1. In2AsSb (P3m1), +3% biaxial strain in the (0001) plane, other dimensions held: HSE06 calculated band-gap energy 0.00 eV; vs experiment: InAs0.50Sb0.50 (alloy, zinc blende, F-43m): band gap = 0.11 eV (film, 5 K, magneto-infrared transmission)
2. rhombohedral Ti₄TaC₂N₃ (R3m, no. 160): LDA calculated band-gap energy 0.00 eV
3. cubic BAs: LDA calculated band-gap energy 1.11 eV; vs experiment: band gap = 1.82 eV (zincblende)
4. cubic MnNiInSn (F4̄3m, no. 216): PW91 calculated band-gap energy 0.00 eV
5. monoclinic Pt₂AuAg (P2/m, no. 10), +1.5% biaxial strain in the (001) plane: PBEsol calculated band-gap energy 0.00 eV
6. Al3InN4 (I4/mmm), +2.4% uniaxial strain along [001]: LDA calculated band-gap energy 1.85 eV
7. CaNS3 (R-3), on the lattice of CaNSe3: PBE+D3(BJ) (remark: doubtful: the gap is so narrow that the bands may be crossed or inverted) calculated band-gap energy 0.02 eV
8. Sn4S7Se (Cm), -3% biaxial strain in the (100) plane: PBE+D3(BJ) calculated band-gap energy 0.88 eV
9. tetragonal SnGeS₄ (I4̄, no. 82), +0.8% uniaxial strain along [100]: PBE0@PBE calculated band-gap energy 3.78 eV
10. Na3As-type Na₃Sb, +1.5% biaxial strain in the (0001) plane, other dimensions held: PBEsol calculated band-gap energy 0.39 eV; vs experiment: unstrained Na3Sb (α, P63/mmc): band gap = 1.1 eV
11. GaTe, free-standing 2D crystal, +2.4% biaxial strain in its plane: PBE calculated band-gap energy 1.12 eV
12. rhombohedral SrSc₂TiO₆ (R32, no. 155), on the lattice of BaSc2TiO6: PBE calculated band-gap energy 2.23 eV
13. Ti2NiZn (P4/mmm), on the lattice of Ti2PtZn: PBEsol calculated band-gap energy 0.00 eV
14. AgZr2 (I4/mmm): RPBE calculated band-gap energy 0.00 eV
15. RhSb3 (Im-3), on the lattice of CoSb3: SCAN calculated band-gap energy 0.15 eV
16. tetragonal Na₂NiO₂ (I4/mmm, no. 139): PBEsol (remark: not the ground state) calculated band-gap energy 0.00 eV
17. K2PtCl6-type Rb₂MoCl₆: WC calculated band-gap energy 0.00 eV
18. monoclinic MgZnO₂ (Cm, no. 8), +2.4% uniaxial strain along [010]: r2SCAN calculated band-gap energy 2.40 eV; vs experiment: MgZnO2 (alloy, P63mc): band gap = 4.5 eV (film)
19. orthorhombic AgAuO (Cmme, no. 67), +0.8% uniaxial strain along [100]: PBE0@PBE calculated band-gap energy 2.30 eV
20. orthorhombic CuInAl (Fmmm, no. 69): AM05 calculated band-gap energy 0.00 eV
21. trigonal GeSi₃O₈ (P3, no. 143), +1.2% biaxial strain in the (0001) plane: PBEsol calculated band-gap energy 4.66 eV
22. α-quartz SiO₂, -1.5% biaxial strain in the (0001) plane: HSE06 calculated band-gap energy 7.51 eV; vs experiment: unstrained SiO2 (quartz, P3121): band gap = 9.0 eV (approximate)
23. monoclinic InAlAsSb (Pm, no. 6), on the lattice of GaAlAsSb: WC (remark: doubtful: the gap is so narrow that the bands may be crossed or inverted) calculated band-gap energy 0.08 eV
24. monoclinic In₄Ga₃AlN₈ (Pm, no. 6), +1.5% shear strain between [001] and [010]: PBE0@PBE calculated band-gap energy 2.04 eV
25. In3Ga3PAs5 (Pmm2), +0.75% uniaxial strain along [001]: PBEsol0 calculated band-gap energy 1.48 eV
26. tetragonal Pb₂ZnF₆ (I4/mmm, no. 139), at 5 GPa: HSE06@PBE calculated band-gap energy 6.12 eV
27. cubic CsPbCl₃ (Pm3̄m, no. 221): HSE06@PBE calculated band-gap energy 2.48 eV
28. cubic CsBr (F4̄3m, no. 216): PBE0 calculated band-gap energy 5.83 eV; vs experiment: CsBr (CsCl type, Pm-3m): band gap = 7.3 eV (mostly low-temperature values)
29. tetragonal MgLaScO₄ (I4mm, no. 107), at 2 GPa: PBE calculated band-gap energy 2.67 eV
30. hexagonal WMoSe₄ (P6̄m2, no. 187): LDA calculated band-gap energy 0.74 eV; vs experiment: Mo0.5W0.5Se2 (monolayer, P63/mmc): optical gap = 1.57 eV (monolayer, 300 K, photoluminescence)
31. trigonal In₆Ga₂Se₅S₃ (P3m1, no. 156), +3% uniaxial strain along [1-100]: HSE06@PBE calculated band-gap energy 0.85 eV
32. rhombohedral In₂GeS (R3m, no. 160): PBEsol calculated band-gap energy 0.00 eV